First-principles data

Q: What does rVV10 give for orthoferrite SmFeO3 in Pnma (remark: 4f moments left out)?
A: The spin magnetic moment of Fe is 3.50 Bohr magnetons.
In the lab, it shows an ordered moment of 3.692 μB (single crystal, for Fe, single-crystal neutron diffraction at 300 K).

Q: What does r2SCAN+U with independent particles and HSE06's gap, at 589 nm give for orthorhombic YFeO3 in Pnma (structure from r2SCAN with a Hubbard U correction)?
A: The optical index n is 2.25 and the n_max − n_min is 0.0545.
Measurements on it find a size of the birefringence of 0.034 (single crystal, n_a - n_b, light along c, wavelengths 1100-1800 nm; later compensator data somewhat smaller, polarization rotation spectrum).